With GGA-PBE, we obtain for MoK2Cl3Br3 (space group R3m) (uniaxial strain ε = -2.25% along [0001]) a lattice parameter a of 7.376 Å, a lattice parameter c of 17.35 Å, a density ρ of 3.170 g cm⁻³, an average nearest-neighbor distance of 2.706 Å, a shortest K nearest-neighbour distance of 3.555 Å and a maximum distance from K to its first-shell neighbors of 3.692 Å.
With GGA-PBEsol, we obtain for Na6S5O (space group P3) (+2% uniaxial strain along [1-100]) a lattice parameter a of 7.588 Å, a lattice parameter c of 5.293 Å, a density ρ of 2.006 g cm⁻³, an average nearest-neighbor distance of 2.269 Å, a shortest O nearest-neighbour distance of 1.718 Å and a maximum distance from O to its first-shell neighbors of 1.718 Å.
With GGA-PBEsol, we obtain for Zn3P2 (space group Pn-3m) a lattice parameter a of 5.620 Å, a density ρ of 4.828 g cm⁻³ and an average nearest-neighbor distance of 2.434 Å. In the lab, Zn3P2 (P42/nmc) shows a density of 4.55 g/cm³ (288 to 298 K).
Calculations on In4P3As (space group R-3m) with GGA-PBEsol yield a lattice parameter a of 3.892 Å, a lattice parameter c of 38.26 Å, a density ρ of 6.225 g cm⁻³, an average nearest-neighbor distance of 2.732 Å, a shortest P nearest-neighbour distance of 2.710 Å and a maximum distance from P to its first-shell neighbors of 2.755 Å.
With GGA-PBEsol, we obtain for smithsonite (ZnCO3) (space group R-3c) (-1.2% uniaxial strain along [0001]) a lattice parameter a of 4.677 Å, a lattice parameter c of 14.70 Å, a density ρ of 4.484 g cm⁻³, an average nearest-neighbor distance of 1.455 Å, a shortest C nearest-neighbour distance of 1.293 Å and a maximum distance from C to its first-shell neighbors of 1.293 Å. Experimentally, unstrained ZnCO3 (smithsonite, R-3c) has a = 4.653, c = 15.026 Å and a density of 4.35 g/cm³.
Calculations on SnSi3O8 (space group Cmmm) (Cmmm configuration) with GGA-PBE yield a lattice parameter a of 6.094 Å, a b-axis length of 6.290 Å, a lattice parameter c of 5.704 Å, a density ρ of 5.028 g cm⁻³ and an average nearest-neighbor distance of 1.821 Å.
With GGA-PBE, we obtain for PdCoSi2 (space group P21) (+1.6% biaxial strain parallel to (001)) a lattice parameter a of 4.714 Å, a b-axis length of 4.738 Å, a lattice parameter c of 4.566 Å, a density ρ of 7.218 g cm⁻³, an average nearest-neighbor distance of 2.399 Å and a shortest Co nearest-neighbour distance of 2.371 Å.
With r²SCAN, we obtain for Sc2LuLaO6 (space group P-3m1) a lattice parameter a of 3.641 Å, a lattice parameter c of 12.32 Å, a density ρ of 5.869 g cm⁻³, an average nearest-neighbor distance of 2.114 Å, a shortest Sc nearest-neighbour distance of 2.030 Å and a maximum distance from Sc to its first-shell neighbors of 2.102 Å.
With GGA-PBE, we obtain for calcite-type NiCO3 a lattice parameter a of 4.634 Å, a lattice parameter c of 14.90 Å, a density ρ of 4.266 g cm⁻³ and an average nearest-neighbor distance of 1.455 Å. Experimentally, NiCO3 (R-3c) has a = 4.598, c = 14.723 Å (calcite type, 299 K, X-ray diffraction) and a density of 4.39 g/cm³ (calcite type).
Calculations on CdNiLa4 (space group F-43m) with GGA-PBE yield a lattice parameter a of 14.19 Å. In the lab, it shows a = 14.274 Å (Guinier powder X-ray diffraction).
With GGA-PBE, we obtain for Li3ZnSn (space group R3m) (+2.4% uniaxial strain along [0001]) a lattice parameter a of 4.553 Å, a lattice parameter c of 14.54 Å, a density ρ of 3.910 g cm⁻³, an average nearest-neighbor distance of 2.769 Å, a shortest Zn nearest-neighbour distance of 2.739 Å and a maximum distance from Zn to its first-shell neighbors of 3.323 Å.
With PBE+U, we obtain for FeCoCuF6 (space group P321) a lattice parameter a of 9.059 Å and a lattice parameter c of 4.616 Å.